Mn3Al2Si3O12 garnet by HSEsol → calculated Eg (direct) 5.41 eV
M'-yttrium tantalate [P2/c] by rVV10 → cell volume per atom 13 A^3/atom [experiment: volume = 12.22 Å³/atom (diffraction)]
hexagonal Sc3In by SCAN → magnetic moment per atom 0.4 μB per atom [experiment: saturation moment per atom = 0.05 μB]
Ni2Si [Pnma] by BLYP (remark: it relaxed far from the starting structure) → shear modulus of a randomly oriented polycrystal 39.6 GPa, aggregate Young's modulus 109 GPa, polycrystalline Poisson's ratio ν 0.383, elastic modulus C11 163 GPa, elastic modulus C12 154 GPa, elastic modulus C13 119 GPa [experiment: Young's modulus = 160.88 GPa]
1T-zirconium diselenide [P-3m1] by rev-vdW-DF2 → formation enthalpy -1.4 eV per atom
alpha-strontium metasilicate [C2/c] by HSEsol → cell volume per atom 15 A^3/atom [experiment: volume = 14.92 Å³/atom (293 K, diffraction)]
MoF5 [C2/m] by DFT-PBEsol (remark: it relaxed far from the starting structure) → formation enthalpy -2.5 eV per atom [experiment: formation enthalpy = -1385 kJ/mol]
uranium nitride [Fm-3m] by BLYP → formation enthalpy -1.3 eV per atom [experiment: formation enthalpy = -290.5 kJ/mol (calorimetry)]
L12-ordered CoPt3 by r²SCAN+D3 → formation enthalpy -0.1 eV per atom
3C-SiC [F-43m] by rVV10 → ωTO(Γ) 764 cm^-1 [experiment: zone-centre TO phonon = 796 cm⁻¹ (cubic)]
perovskite BaZrS3 [Pnma] by RPBE (remark: of the electrons alone, at long wavelengths) → real part of the refractive index 3.01, optical birefringence 0.0305
Sc5Ga3 [P63/mcm] by PBE+D3 → cell volume per atom 20 A^3/atom
Ni31Si12 [P321] by B3LYP → cell volume per atom 11 A^3/atom [experiment: volume = 11.01 Å³/atom (diffraction)]
L21 Ru2MnGa by r²SCAN+D4 → spin moment at the Mn site 2.99 Bohr magnetons
alpha-tellurium dioxide by PBE0 → static dielectric constant κ 20 [experiment: static permittivity = 23.4 (single crystal, 298 K)]
rock-salt lead telluride [Fm-3m] by PBE+D3 → static dielectric constant κ 171 [experiment: static permittivity = 412 (rock salt, 300 K)]
aluminum arsenide by vdW-DF3-opt2 → calculated Eg (direct) 1.87 eV [experiment: smallest direct gap = 3.1 eV (zincblende, low temperature)]
α-MoO3 [Pnma], on the r2SCAN+rVV10 structure by r²SCAN with spin-orbit coupling → calculated Eg 2.3 eV [experiment: band gap = 2.9 eV]
natisite-type Li2TiGeO5 by DFT-HSE06 → cell volume per atom 11 A^3/atom
Yb2CdS4 thiospinel by DFT-HSE06 → calculated Eg 2.1 eV [experiment: optical gap = 2.5 eV (spinel, approximate, optical absorption)]
orthorhombic perovskite neodymium scandate by RPBE → ion-clamped dielectric constant 4.86
L12 PdCu3 [Pm-3m] by revPBE → unit cell dimension a 3.749 angstrom [experiment: a = 3.7 Å (L1_2 (AuCu3 type), composition approximate)]
NbFeSb [F-43m] by rev-vdW-DF2 → cell volume per atom 17 A^3/atom
columbite-(Mn) (manganese niobate), using the r2SCAN-rVV10 relaxed structure by DFT-HSE06 (remark: on the structure from r²SCAN+rVV10, of the electrons alone, at long wavelengths) → real part of the refractive index 2.24, optical birefringence 0.103